- Zr2NbCN2 (space group P3m1), wavelength: 800, thickness: 10: PBEsol, from the optical spectrum Drude plasma frequency 6.53 eV
- pseudobrookite-type aluminum titanate: r²SCAN net spin moment 0.0 μB per atom
- cubic perovskite cesium lead fluoride: the Bethe-Salpeter equation (on r2SCAN's bands) BSE binding energy of the lowest singlet exciton 0.466 eV, E(first bright exciton) − E(S1) 0.000 meV, total oscillator strength per unit volume of the lowest-energy bright exciton 3.10 per nm³, exciton singlet–triplet splitting 215.9 meV
- SrSnP (space group P4/nmm): optB86b-vdW calculated density 4.65 g/cm^3, energy relative to competing phases -33 meV per atom, DOS at EF 0.29 per eV per atom
- YbPdPb (space group P-62m): r²SCAN V/N 23 Å³/atom
- KAuS (space group Pmma): r²SCAN V/N 28 Å³/atom; vs experiment: KAuS (Cmcm): volume 26.89 Å³/atom (diffraction)
- GaTiO3I (space group R-3): r2SCAN with independent particles and G0W0's gap, at 315 nm double refraction at 315 nm (if that is longer than the direct-gap wavelength) 0.309, sub-direct-gap refractive index n(315 nm) 2.09
- CsLaHg2Cd2 (space group P-3m1): r²SCAN calculated density 7.36 g/cm^3, energy relative to competing phases 42 meV per atom, atomization energy per atom 1.62 eV/atom, DOS at EF 0.87 per eV per atom
- Tl3BaInI6 (space group I4mm): r2SCAN+rVV10 ΔEf -1.0 eV/atom
- NiBeSi (space group Pnma), treated as non-magnetic: r²SCAN calculated density 5.24 g/cm^3, atomization energy per atom 4.66 eV/atom, DOS at EF 0.137 per eV per atom
- ScTiNi2Si2 (space group P21/m): r²SCAN calculated density 5.33 g/cm^3, energy relative to competing phases 39 meV per atom, atomization energy per atom 5.41 eV/atom, DOS at EF 0.78 per eV per atom
- SrSnS3 (space group Pnma): r²SCAN net spin moment 0.0 μB per atom
- pilsenite (Bi4Te3): vdW-DF-cx V/N 34 Å³/atom; vs experiment: volume 34.22 Å³/atom (diffraction)
- Te6O11Cl2 (space group P21): r²SCAN ε∞ 4.44, min. optical phonon freq. (Γ point) 28 cm⁻¹, highest Γ-point phonon frequency including LO–TO splitting 816 cm⁻¹, minimum principal static dielectric constant εs,min 12.20
- K2NbO3(OH) (space group Pc): r²SCAN highest longitudinal piezoelectric stress constant 7.28 C/m2, largest d33 over all crystal orientations 199.8 pC/N, maximum piezoelectric voltage constant g33 91.7 mV m/N, maximum shear-mode piezoelectric charge coefficient 271.7 pC/N, hydrostatic piezoelectric coefficient dh 49.3 pC/N, maximum thickness-extensional electromechanical coupling k_t² 51.0 %
- CeCdN2 (space group P3m1): r²SCAN calculated density 7.26 g/cm^3, atomization energy per atom 4.49 eV/atom
- Rb2ZrPdAs2 (space group P42/nmc): r2SCAN+rVV10 V/N 27 Å³/atom
- Lu2AgAuO4 (space group P2/m): r2SCAN, averaged at 300 K average hole effective mass 0.90 m₀
- Sm2MoSiO8 (space group P-1), no spin: r²SCAN calculated density 6.20 g/cm^3
- Y2In4O9 (space group P-3c1): r²SCAN V/N 13 Å³/atom
- Zr2MoO6F2 (space group Cmm2): derived from perturbation theory for the dielectric response (r2SCAN) greatest of the three principal refractive indices 2.35, largest principal Born effective charge of Zr 7.56 e
- K2Pb2O3 (space group R32): r²SCAN ε∞ 4.39, lowest optical phonon frequency -44 cm⁻¹, highest Γ-point phonon frequency including LO–TO splitting 653 cm⁻¹
- sulvanite-type copper tantalum telluride, gap: HSE06, wavelength: 1550, thickness: 500: an independent-particle absorption spectrum (r2SCAN+rVV10, shifted to HSE06's gap) theoretical optical absorption edge minus bandgap 0.55 eV, refractive index at a wavelength of 1550 nm 3.10, 1550 nm birefringence 0.000
- K22Si10O21 (space group P1): r²SCAN calculated density 2.29 g/cm^3, energy relative to competing phases 45 meV per atom, atomization energy per atom 4.35 eV/atom